Computed values

## CuAu-I ordered InGaAs2 [P-4m2]
PET-MAD-S 1.6 (machine-learned potential) results
bulk modulus: 58 GPa

## rock-salt SrO [Fm-3m]
r²SCAN results
bulk modulus: 94 GPa
experimental value: bulk modulus = 91.2 GPa

## GaSi11 [Cm]
PET-MAD-S 1.6 (machine-learned potential) results
bulk modulus: 88 GPa

## PrPd2Sb2 [I4/mmm]
MACE-MPA-0 (machine-learned potential) results
bulk modulus: 80 GPa

## Pt [Fm-3m]
PBEsol results
bulk modulus: 285 GPa
experimental value: bulk modulus = 279 GPa

## CdZn2Se3 [P3m1]
PBE results
bulk modulus: 51 GPa

## Sc3LaB [Pm-3m]
MACE-MPA-0 (machine-learned potential) results
bulk modulus: 54 GPa

## GeSSe [P3m1]
PBE+D3(BJ) results
bulk modulus: 39 GPa